Simulation summary

## HfSnS2Te2 (P3m1)
rVV10 results
remark: without LO-TO splitting
highest optical phonon frequency at Γ: 275 cm-1

## ZnV2Ga4 (I4/mmm)
DFT (PBEsol) results
remark: without LO-TO splitting
highest optical phonon frequency at Γ: 311 cm-1

## A15 Cr3Ge, -2% biaxial strain in the (001) plane
PET-OMAD-S (machine-learned potential) results
remark: without LO-TO splitting
highest optical phonon frequency at Γ: 359 cm-1

## CdZn5S4Se2 (P3m1), on the lattice of MgZn5S4Se2
r2SCAN meta-GGA results
remark: without LO-TO splitting
highest optical phonon frequency at Γ: 344 cm-1

## K2HgSnSe4 (I-42m), +3% biaxial strain in the (001) plane, other dimensions held
PET-MAD-S 1.6 (machine-learned potential) results
remark: without LO-TO splitting
highest optical phonon frequency at Γ: 230 cm-1

## SiO2 (C2)
non-SCC DFTB (tight binding) results
remark: without LO-TO splitting
highest optical phonon frequency at Γ: 1187 cm-1
experiment: SiO2 (P42/mnm): highest zone-centre phonon = 966.2 cm⁻¹ (Raman)

## Ti4C5 (I4/m), on the lattice of Ti4O5
r2SCAN meta-GGA results
remark: without LO-TO splitting
highest optical phonon frequency at Γ: 710 cm-1

## AlBAs2 (R3m), at 5 GPa
DFT (PBEsol) results
remark: without LO-TO splitting
highest optical phonon frequency at Γ: 681 cm-1

## Ti2TaMo3 (Cmm2)
DFT (PBEsol) results
remark: without LO-TO splitting
highest optical phonon frequency at Γ: 244 cm-1

## L10 VIr (P4/mmm), +5.4% shear strain between [110] and [001]
MACE-MPA-0 (machine-learned potential) results
remark: without LO-TO splitting
highest optical phonon frequency at Γ: 225 cm-1

## TaCo2Al (Fm-3m)
optB88-vdW results
remark: without LO-TO splitting
highest optical phonon frequency at Γ: 301 cm-1

## SnGeSeTe (P21/m), +2% uniaxial strain along [010], other dimensions held
r²SCAN+rVV10 results
remark: without LO-TO splitting
highest optical phonon frequency at Γ: 203 cm-1

## Pb5S4Se (I4/mmm)
DFT (PBEsol) results
remark: without LO-TO splitting
highest optical phonon frequency at Γ: 218 cm-1

## GaBr2I (P-1), at 2 GPa
HSE06+D3(BJ) results
remark: without LO-TO splitting
highest optical phonon frequency at Γ: 326 cm-1

## La2AsTe (P4/mmm), on the lattice of La2AsSe
HSE06 hybrid DFT results
remark: without LO-TO splitting
highest optical phonon frequency at Γ: 206 cm-1

## LaNiAl4Ge2 (R-3m), -2% biaxial strain in the (0001) plane
DFT (PBEsol) results
remark: without LO-TO splitting
highest optical phonon frequency at Γ: 329 cm-1

## YAuSSe (Cmm2)
BEEF-vdW results
remark: without LO-TO splitting
highest optical phonon frequency at Γ: 279 cm-1

## SrIn5 (F-43m)
PET-OMAD-S (machine-learned potential) results
remark: without LO-TO splitting
highest optical phonon frequency at Γ: 171 cm-1

## BaSr2SnO (P4/mmm)
DFT (PBEsol) results
remark: without LO-TO splitting
highest optical phonon frequency at Γ: 246 cm-1

## VPdNi (P-6m2)
PET-OMat-S (machine-learned potential) results
remark: without LO-TO splitting
highest optical phonon frequency at Γ: 253 cm-1

## K2NaTlI4 (P2/m)
r2SCAN meta-GGA results
remark: without LO-TO splitting
highest optical phonon frequency at Γ: 130 cm-1

## kotulskite (PdTe) (P63/mmc), -1.5% uniaxial strain along [0001]
r2SCAN meta-GGA results
remark: without LO-TO splitting
highest optical phonon frequency at Γ: 181 cm-1

## Nb2Mo2SSe7 (P3m1)
rVV10 results
remark: without LO-TO splitting
highest optical phonon frequency at Γ: 388 cm-1

## HfMnAu4 (P4/mmm), at 4 GPa
MACE-MPA-0 (machine-learned potential) results
remark: without LO-TO splitting
highest optical phonon frequency at Γ: 193 cm-1